DFT results

DFT-r2SCAN run on WAl2 (Cmcm) finished: lattice constant a = 3.707 Å, lattice constant b = 13.19 Å, lattice constant c = 3.680 Å, density = 8.775 g/cm³, mean distance to the nearest neighbour = 2.618 Å, shortest distance from W to its first shell of neighbours = 2.634 Å
DFT-HSE06 run on rhombohedral B₄N₂PAs (R3m) finished: lattice constant a = 2.954 Å, lattice constant c = 28.96 Å, density = 4.032 g/cm³, mean distance to the nearest neighbour = 1.706 Å, shortest distance from As to its first shell of neighbours = 1.900 Å, longest distance from As to its first shell of neighbours = 2.057 Å
DFT-HSE06 run on trigonal Mg₂HgZn₅Se₈ (magnesium mercury zinc selenide) (P3m1), uniaxially strained by +1.5% along [112̄0] finished: lattice constant a = 4.107 Å, lattice constant c = 26.94 Å, density = 5.046 g/cm³, mean distance to the nearest neighbour = 2.500 Å, shortest distance from Hg to its first shell of neighbours = 2.628 Å, longest distance from Hg to its first shell of neighbours = 2.639 Å
DFT-r2SCAN run on ZrTi2Mo (P4/mmm) finished: lattice constant a = 3.228 Å, lattice constant c = 6.940 Å, density = 6.498 g/cm³, mean distance to the nearest neighbour = 2.787 Å
DFT-r2SCAN run on ZrZn3 (Pm-3m) finished: lattice constant a = 4.034 Å, density = 7.270 g/cm³, mean distance to the nearest neighbour = 2.852 Å
rVV10 run on 1T-NbSe2 (P-3m1), +0.75% uniaxial strain along [1-100] finished: lattice constant a = 3.543 Å, lattice constant c = 6.313 Å, density = 6.098 g/cm³, mean distance to the nearest neighbour = 2.641 Å, shortest distance from Se to its first shell of neighbours = 2.641 Å, longest distance from Se to its first shell of neighbours = 2.644 Å [expt.: unstrained NbSe2 (CdI2 type, P-3m1): a = 3.53, c = 6.29 Å (listed with 1050 C); unstrained NbSe2 (P63/mmc): density 6.28 g/cm³]
DFT-PBEsol run on hexagonal CoGeN₂ (P6₃/mmc) finished: lattice constant a = 2.846 Å, lattice constant c = 11.46 Å, density = 6.595 g/cm³, mean distance to the nearest neighbour = 1.903 Å
r2SCAN+D3(BJ) run on 1T-NbTe₂, uniaxially strained by -1.5% along [11̄00] finished: lattice constant a = 3.650 Å, lattice constant c = 6.885 Å, density = 7.212 g/cm³, mean distance to the nearest neighbour = 2.787 Å, shortest distance from Nb to its first shell of neighbours = 2.787 Å, longest distance from Nb to its first shell of neighbours = 2.796 Å [expt.: NbTe2 (P-3m1): a = 3.66 Å (nanostructure); unstrained NbTe2 (C2/m): density 7.62 g/cm³]
DFT-r2SCAN run on orthorhombic Rb₂PdP₂ (rubidium palladium phosphide) (Cmcm) finished: lattice constant a = 6.601 Å, lattice constant b = 14.53 Å, lattice constant c = 6.041 Å, density = 3.891 g/cm³, mean distance to the nearest neighbour = 2.733 Å, mean distance from P to its 3 nearest neighbours = 2.330 Å
DFT-r2SCAN run on tetragonal NaGaGeO₄ (I4̄) finished: lattice constant a = 5.099 Å, lattice constant c = 7.661 Å, density = 3.824 g/cm³, mean distance to the nearest neighbour = 1.853 Å
HSE06+D3 run on LiYCl4 (C2/m), +2% uniaxial strain along [010] finished: lattice constant a = 13.61 Å, lattice constant b = 3.990 Å, lattice constant c = 6.558 Å, density = 2.528 g/cm³, mean distance to the nearest neighbour = 2.608 Å, shortest distance from Li to its first shell of neighbours = 2.627 Å
DFT-r2SCAN run on orthorhombic AuAl intermetallic (Pnma) finished: lattice constant a = 6.176 Å, lattice constant b = 3.547 Å, lattice constant c = 6.298 Å, density = 10.78 g/cm³, mean distance to the nearest neighbour = 2.592 Å [expt.: AuAl (distorted MnP (B31) type, P21/m): density 11 g/cm³ (X-ray density, Guinier X-ray diffraction)]